HSE06 predicts that LaRuSn3 (I4mm) (remark: doubtful: it includes the strain energy of another functional's geometry) has a formation energy per atom of -0.6 eV/atom. rVV10 predicts that CoTeMoO6 (P21212) (remark: not the ground state) has a largest local magnetic moment (spin contribution) of 2.557 μB. Measurements on it find an ordered moment of 3.13 μB (for Co, 10 K, powder neutron diffraction). r²SCAN gives a neutral chlorine vacancy defect (Vac_Cl) (site 3 of 3) in a sheet of Nb3TeCl7 (33 atoms per supercell) a M_tot per cell of 1 μB and a largest local magnetic moment (spin contribution) of 0.206 μB. HSE03 gives the (001) face of ScAu4 intermetallic (I4/m, No. 87) (8.1 Å thin film) an electronic DOS in a window of about ±0.2 eV centered on the Fermi energy of 0.490 states/eV per atom. vdW-DF2 gives neodymium cobalt antimonide (NdCoSb2) (P4/nmm, No. 129) (remark: doubtful: the cells may be in different spin or electronic states, so their differences needn't come from the stated change) a magnetic moment per atom of 1.0 Bohr magnetons per atom. r2SCAN+rVV10 gives rock-salt TaC(001) (4.4 Å thin film) an electron work function of 3.2 eV. Experiment gives it a work function of 4.3 eV ((001) face, experiment quoted from Aizawa). PBEsol gives the (10-10) face of scandium gallium aluminum oxide (ScGaAl2O6) (P-3m1, No. 164) (10.9 Å thin film) an electron affinity χ of 3.7 eV. r²SCAN gives Hf2CBi (P63/mmc, No. 194) an electronic DOS in a window of about ±0.2 eV centered on the Fermi energy of 0.415 states/eV per atom. PBEsol predicts that tin telluride (Sn6Te5) (C2/m, No. 12) has a formation energy per atom of -0.2 eV/atom. PBEsol predicts that Sn3Si6C (Imm2, No. 44) has a lowest Γ-point phonon frequency excluding acoustic modes (imaginary reported as negative) of 53.25 cm⁻¹. r²SCAN gives a neutral nickel vacancy defect (Vac_Ni) in scandium cobalt nickel carbide (ScCo2NiC) (P4/mmm, No. 123) (30 atoms per supercell) an average outward relaxation of the first-neighbor shell around the defect of -0.533 Å and a maximum host-atom displacement of 0.534 Å. HSE06 predicts that the neutral oxygen interstitial (O_i) in niobium sulfide (Nb5S2) (I4/mmm, No. 139) (35-atom supercell, Nb-rich conditions) (remark: doubtful: it includes the strain energy of another functional's geometry) has a ΔEf of -2.8 eV.